Computed values

Task: estimate the MACE-MPA-0 (machine-learned potential) result for tetragonal AlBa2SbO6 in P4/mmm.
Answer: VRH shear modulus G 88.64 GPa, Hill-averaged Young's modulus 217.6 GPa, single-crystal elastic constant C11 246.8 GPa, single-crystal elastic constant C12 88.91 GPa, single-crystal elastic constant C13 92.65 GPa and single-crystal elastic constant C33 171.4 GPa

When InN (P63mc) is measured, the C12 is 104 GPa (wurtzite, 300 K). When InN (P63mc) is measured, the C11 is 225 GPa (film, grazing-incidence inelastic x-ray scattering), the C13 is 108 GPa (film, grazing-incidence inelastic x-ray scattering) and the C33 is 265 GPa (film, grazing-incidence inelastic x-ray scattering).
Task: estimate the PBE result for wurtzite indium nitride.
Answer: VRH shear modulus G 53.00 GPa, Hill-averaged Young's modulus 138.8 GPa, single-crystal elastic constant C11 199.3 GPa, single-crystal elastic constant C12 92.67 GPa, single-crystal elastic constant C13 75.40 GPa and single-crystal elastic constant C33 205.4 GPa

Q: What does LDA give for Sn2SbI in P-6m2 (remark: doubtful: differences from other cells or methods may come from unequal k-meshes, smearings or other settings)?
A: The VRH shear modulus G is 17.78 GPa, the Hill-averaged Young's modulus is 46.31 GPa, the single-crystal elastic constant C11 is 51.08 GPa, the single-crystal elastic constant C12 is 25.54 GPa, the single-crystal elastic constant C13 is 33.27 GPa and the single-crystal elastic constant C33 is 76.81 GPa.

Q: What does PBE give for trigonal Al2GaNAs2 in P3m1?
A: The VRH shear modulus G is 31.55 GPa, the Hill-averaged Young's modulus is 83.74 GPa, the single-crystal elastic constant C11 is 112.9 GPa, the single-crystal elastic constant C12 is 71.77 GPa, the single-crystal elastic constant C13 is 44.96 GPa and the single-crystal elastic constant C33 is 181.6 GPa.

Task: estimate the PET-OMat-S (machine-learned potential) result for hexagonal Zr3Si3N8 in P-6.
Answer: VRH shear modulus G 36.28 GPa, Hill-averaged Young's modulus 99.41 GPa, single-crystal elastic constant C11 169.4 GPa, single-crystal elastic constant C12 123.7 GPa, single-crystal elastic constant C13 71.42 GPa and single-crystal elastic constant C33 282.1 GPa

In the lab, ZrO2 (P42/nmc) shows a Young's modulus of 200 GPa (TZP ceramic). In the lab, ZrO2 (monoclinic, P21/c) shows a shear modulus of 96.3 GPa (polycrystal, 298 K).
Task: estimate the SevenNet-l3i5 (machine-learned potential) result for tetragonal zirconium dioxide.
Answer: VRH shear modulus G 42.93 GPa, Hill-averaged Young's modulus 118.1 GPa, single-crystal elastic constant C11 329.4 GPa, single-crystal elastic constant C12 215.3 GPa, single-crystal elastic constant C13 48.95 GPa and single-crystal elastic constant C33 229.8 GPa

Task: estimate the PBEsol result for tetragonal TiHf2SiO8 in I-4m2.
Answer: VRH shear modulus G 78.83 GPa, Hill-averaged Young's modulus 211.0 GPa, single-crystal elastic constant C11 381.1 GPa, single-crystal elastic constant C12 93.10 GPa and single-crystal elastic constant C13 145.2 GPa

As measured, InSb (F-43m) has a shear modulus of 24.2 GPa (zincblende, isotropic polycrystal average), a Young's modulus of 61.9 GPa (zincblende, isotropic polycrystal average), a C11 of 67 GPa (single crystal, 298 K), a C12 of 36.7 GPa (single crystal, 298 K, adiabatic), a C44 of 30.2 GPa (cubic, single crystal, 298 K) and a Poisson's ratio of 0.298 (isotropic average of measured elastic constants).
Q: What does PBE give for indium antimonide-I?
A: The VRH shear modulus G is 20.22 GPa, the Hill-averaged Young's modulus is 51.50 GPa, the single-crystal elastic constant C11 is 56.29 GPa, the single-crystal elastic constant C12 is 28.67 GPa, the single-crystal elastic constant C44 is 26.11 GPa and the Poisson's ratio from the Hill-averaged bulk and shear moduli is 0.273.

Experiment gives CdSe (P63mc) a shear modulus of 15.29 GPa (polycrystal, 295 K, from pulse-echo speeds of sound), a Young's modulus of 50 GPa, a C11 of 74.1 GPa (hexagonal, single crystal, 298 K), a C12 of 45.2 GPa (hexagonal, single crystal, constant electric field), a C13 of 38.9 GPa (hexagonal, single crystal, 298 K) and a C33 of 83.55 GPa (hexagonal, single crystal, 298 K).
Task: estimate the Stillinger-Weber (force field) result for wurtzite CdSe in P63mc.
Answer: VRH shear modulus G 31.29 GPa, Hill-averaged Young's modulus 78.57 GPa, single-crystal elastic constant C11 97.11 GPa, single-crystal elastic constant C12 33.85 GPa, single-crystal elastic constant C13 29.66 GPa and single-crystal elastic constant C33 101.3 GPa

Task: estimate the PET-MAD-S 1.6 (machine-learned potential) result for cubic SnNF in F-43m.
Answer: VRH shear modulus G 62.65 GPa, Hill-averaged Young's modulus 167.0 GPa, single-crystal elastic constant C11 386.7 GPa, single-crystal elastic constant C12 56.16 GPa, single-crystal elastic constant C44 28.23 GPa and Poisson's ratio from the Hill-averaged bulk and shear moduli 0.333

Task: estimate the MACE-MPA-0 (machine-learned potential) result for trigonal Al2AsSb in P3m1.
Answer: VRH shear modulus G 28.74 GPa, Hill-averaged Young's modulus 74.52 GPa, single-crystal elastic constant C11 97.30 GPa, single-crystal elastic constant C12 41.93 GPa, single-crystal elastic constant C13 38.00 GPa and single-crystal elastic constant C33 121.0 GPa

Q: What does PBEsol give for trigonal Cd2MgPAs in P3m1?
A: The VRH shear modulus G is 23.89 GPa, the Hill-averaged Young's modulus is 63.69 GPa, the single-crystal elastic constant C11 is 105.5 GPa, the single-crystal elastic constant C12 is 56.42 GPa, the single-crystal elastic constant C13 is 36.33 GPa and the single-crystal elastic constant C33 is 105.1 GPa.